DFT results

According to DFT (r2SCAN), BaCaLa2O2F6 in Pmma has a formation energy per atom of -4.2 eV atom⁻¹.
At the DD-r²SCANH with spin-orbit coupling level, GaCs3S3 in C2/m shows a theoretical band-gap energy of 4.8 eV.
At the DFT (r2SCAN) level, InBaO in P4/mmm shows a bulk elastic modulus of 57 GPa.
According to linear response in r²SCAN, Tc4ZrSc in F-43m (spin-orbit: if heavy) has a λ_ep of 1.67.
At the Boltzmann transport with scattering in proportion to the density of states (r²SCAN's bands fitted to HSE06's, with spin-orbit coupling) level, AlGaZnGeN4 in Pc (temperature: 300, bands: hse06, doping: 19) shows a Seebeck coefficient at 300 K and an electron concentration of 10¹⁹ cm⁻³ (scattering rate proportional to the DOS) of -101 μV K⁻¹ and a Seebeck coefficient at 300 K and a hole concentration of 10¹⁹ cm⁻³ (scattering rate proportional to the DOS) of 349 μV K⁻¹.
According to r²SCAN's bands fitted to HSE06's (with spin-orbit coupling), TiCu4Se4 in P-43m (temperature: 300, bands: hse06, carriers: electrons, doping: 19) has an energy gap E_g of the band structure used, at the HSE06+SOC level of 2.14 eV.
At the DFT (r2SCAN) level, Re2CrCaNa2B9P15 in Cm (temperature: 300) shows a maximum directional lattice thermal conductivity at 300 K from the Boltzmann transport equation with r2SCAN of 24.62 W/(m·K), a mean κ_lat at 300 K with no phonon–isotope scattering (r2SCAN phonon BTE) of 18.09 W/(m·K), a relative weight of four-phonon processes in the scattering of heat-conducting phonons at 300 K (r2SCAN Boltzmann transport) of 4.3 %, a phonon mean free path at which the normalized cumulative κ_L reaches 0.5 (BTE with r2SCAN, T = 300 K) of 95.0 nm, a κ_lat along the a axis at 300 K from the phonon Boltzmann equation in r2SCAN of 24.62 W/(m·K) and a r2SCAN lattice thermal conductivity κ_L in the b direction at 300 K from the phonon Boltzmann equation of 24.04 W/(m·K).
According to DFT (r2SCAN), PbNb2O6 in P-31c has a mean atomic volume of 15 A^3/atom. In experiments on PbNb2O6 (R3m), the volume is 13.62 Å³/atom (diffraction).
According to strained cells' stresses (r²SCAN), Y4C3 in I-43d has a longitudinal elastic constant supplied to AMSET of 119 GPa.
According to Boltzmann transport at a constant relaxation time (r²SCAN's bands fitted to HSE06's, with spin-orbit coupling), CdSb2 in I4122 (temperature: 300, bands: hse06, doping: 19) has a S (n_e = 10¹⁹ cm⁻³, T = 300 K, constant τ) of -107 μV K⁻¹, an electron conductivity effective mass at 300 K and a carrier concentration of 10¹⁹ cm⁻³ of 0.16 m_e, an n-type complexity factor N_v*K* at 300 K and n = 10¹⁹ cm⁻³ of 1.2, a peak thermoelectric power factor (PF) for electrons at 300 K with a constant relaxation time of 10 fs of 2.0 μW/(cm K²), a best-axis power factor S²σ at optimal electron doping at 300 K for a relaxation time of 10 fs of 3.5 μW/(cm K²) and a thermoelectric power factor (PF) anisotropy ratio, best/worst axis, with electron doping optimized for the best axis (T = 300 K) of 2.6.
At the r²SCAN+rVV10 level, Al2HgSiAs4 in I-4 shows a mean atomic volume of 23 A^3/atom.
According to G0W0 from r²SCAN (with r²SCAN's spin-orbit coupling added), MgHgSi2As4 in I-4 has a theoretical minimum direct band gap (G0W0+SOC) of 1.53 eV and a theoretical direct QP gap minus fundamental QP gap (G_0W_0, SOC included) of 0.00 eV.
At the DFT (r2SCAN) level, Sn3Ti5 in P63/mcm shows a bulk elastic modulus of 114 GPa.
At the r²SCAN+rVV10 level, Al2TlAs3 in Cmc21 shows a formation energy per atom of -0.4 eV atom⁻¹.
According to r²SCAN+U with the gap of HSE06, with independent particles, Mo7WHf8Li16O48 in P1 has an extinction coefficient k of the film at 248 nm of 1.50 and an optical constant n of the film at a wavelength of 248 nm of 2.66.
At the a photodiode's simulation (drift-diffusion, with HSE06's gap and AMSET on r²SCAN's bands) level, W2ZrO8 in C2/m (wavelength: 193, thickness: 1200, diameter: 40, bias: 3, gap: HSE06, bands: semilocal) shows a PD bandwidth of 2.81 GHz, a quantum efficiency η at λ = 193 nm of 100 %, a bandwidth-efficiency product (BEP) of 2.81 GHz and a J_sat of 465.0 A/cm².